* CoAg2GeSe4 (Pmn21): optB88-vdW (remark: not the ground state) magnetic moment 0.34 Bohr magnetons per atom
* CoFePdNi (P2/m): PBEsol magnetic moment 1.39 Bohr magnetons per atom; vs observed: Fe0.25Co0.25Ni0.25Pd0.25 (alloy, Fm-3m): saturation moment per atom 1.458 μB (50 K, isothermal magnetization curve)
* PbGa2Mn5 (I-4m2): PBEsol (remark: not the ground state) magnetic moment 0.00 Bohr magnetons per atom
* Pr2O2S (P-3m1): PBEsol+U+SOC magnetic moment 0.78 Bohr magnetons per atom
* VMgF6 (C2/m), ε_biax = +2% in the (100) plane: HISS magnetic moment 0.12 Bohr magnetons per atom
* AgNi2IrO6 (R3): r²SCAN (remark: doubtful) magnetic moment 0.22 Bohr magnetons per atom
* Co4NbTi (R3m): r²SCAN (remark: doubtful) magnetic moment 0.88 Bohr magnetons per atom
* FeMnSi2 (P21): PBEsol magnetic moment 0.22 Bohr magnetons per atom
* AlVLa2O6 (P4/mmm): WC magnetic moment 0.20 Bohr magnetons per atom
* stannite-type InMn2CuSe4 (I-42m): vdW-DF-C09 magnetic moment 0.00 Bohr magnetons per atom
* MnTe (P63/mmc): PBEsol (remark: not the ground state) magnetic moment 1.85 Bohr magnetons per atom
* MnRbSb (P4/nmm): rMS-RPBEl (remark: not the ground state) magnetic moment 1.63 Bohr magnetons per atom
* CeAs5 (P21/m): PBEsol+D4 magnetic moment 0.07 Bohr magnetons per atom
* Ir3V3Ge2Si (P-62m), using the Nb3Ir3Ge2Si cell parameters: PBEsol magnetic moment 0.51 Bohr magnetons per atom
* Al2Cu4NbTi (P4/mmm), ε_biax = +2% in the (001) plane: vdW-DF-cx (remark: doubtful) magnetic moment 0.09 Bohr magnetons per atom
* InPd4Mn3 (I4/mmm): PBEsol (remark: not the ground state) magnetic moment 1.62 Bohr magnetons per atom
* Co2Se (Cmcm): r²SCAN+rVV10 magnetic moment 0.99 Bohr magnetons per atom
* CuErGe (P63/mmc): PBEsol magnetic moment 0.89 Bohr magnetons per atom
* AlCr2LaO6 (R3): PBEsol (remark: not the ground state) magnetic moment 0.60 Bohr magnetons per atom
* MnPt2Co (I4/mmm): r²SCAN-L (remark: not the ground state) magnetic moment 1.46 Bohr magnetons per atom
* MoWVSe6 (P3m1), using the NbWMoSe6 cell parameters: rVV10 magnetic moment 0.10 Bohr magnetons per atom
* Fe2Co2Pd5Au3 (Cm): HSE06 magnetic moment 1.07 Bohr magnetons per atom
* MnHgSeTe (P-4m2): HSE06 (remark: not the ground state) magnetic moment 1.25 Bohr magnetons per atom
* ReNaF6 (Fm-3m): r²SCAN magnetic moment 0.25 Bohr magnetons per atom